We ran DFT (PBEsol) on cubic ZrCaO3 (at 3 GPa) and found that its volume per atom is 13.5 A^3/atom. Measurements on ZrCaO3 (Pm-3m) at ambient pressure find a volume of 12.99 Å³/atom (diffraction). When RhGe (Pm-3m) is calculated with r2SCAN meta-GGA, the volume per atom is 14.3 A^3/atom. When RhGe (Pnma) is measured, the volume is 15.01 Å³/atom (diffraction). We ran DFT (PBEsol) on CoGeO3 (C2/c) (no spin) and found that its volume per atom is 10.2 A^3/atom. In experiments on CoGeO3 (C2/c), the volume is 11.11 Å³/atom (diffraction). We ran DFT (PBEsol) on CuAlTe2 (I-42d) (+1.2% uniaxial strain along [110]) and found that its volume per atom is 27.3 A^3/atom.